DFT results

* ZrPd (P4/nmm), on the lattice of NbPd: r²SCAN (remark: doubtful) Fermi-surface average of vF 3.647 10⁵ m/s
* Ti (P6/mmm): HSE12s Fermi-surface average of vF 2.083 10⁵ m/s
* Ni3Zn (I4/mmm): PBEsol Fermi-surface average of vF 1.978 10⁵ m/s, spin polarization near the Fermi level -56.32 %, G_VRH 78.21 GPa, VRH Young's modulus 207.5 GPa, elastic modulus C11 258.4 GPa, elastic modulus C12 162.7 GPa
* face-centered cubic Pd: LDA Fermi-surface average of vF 3.081 10⁵ m/s, G_VRH 57.18 GPa, VRH Young's modulus 158.2 GPa, ΔE relative to P63/mmc -13.38 meV/atom, Poisson's ratio (Voigt–Reuss–Hill average) 0.383, longitudinal sound velocity vl (polycrystalline) 4.927 km/s; vs observed: shear modulus = 43.5 GPa (fcc), Young's modulus = 123 GPa (polycrystal, conventional grain size), Poisson's ratio = 0.39 (fcc, 298 K, annealed), longitudinal speed of sound = 4.68 km/s (polycrystal)
* FeIr2Ge (Fm-3m): PBEsol Fermi-surface average of vF 2.010 10⁵ m/s, spin polarization near the Fermi level -65.12 %, largest local spin magnetic moment μ_spin 2.788 μB
* ZnSbAs (P3m1): MS0 (remark: doubtful) Fermi-surface average of vF 9.682 10⁵ m/s
* CaZn (Cmcm), +1.2% shear strain between [100] and [010]: r²SCAN (remark: doubtful) Fermi-surface average of vF 4.942 10⁵ m/s
* NbNi2Al (P4/mmm): r²SCAN (remark: doubtful) Fermi-surface average of vF 4.522 10⁵ m/s
* MnRhNiZn (Pmmm): r²SCAN (remark: doubtful) Fermi-surface average of vF 4.867 10⁵ m/s
* L12 Ni3Sn (Pm-3m), -1% biaxial strain in the (001) plane: r²SCAN Fermi-surface average of vF 1.559 10⁵ m/s, strain energy per atom 2.167 meV/atom, mean in-plane stress (negative in compression) -2.738 GPa
* CsCl-type CoSi (Pm-3m): rSCAN Fermi-surface average of vF 2.597 10⁵ m/s, spin polarization near the Fermi level -65.01 %, largest local spin magnetic moment μ_spin 0.935 μB
* MgSc2Fe (P4/mmm), +2% (001) biaxial strain, out-of-plane dimension fixed: r²SCAN (remark: doubtful) Fermi-surface average of vF 3.359 10⁵ m/s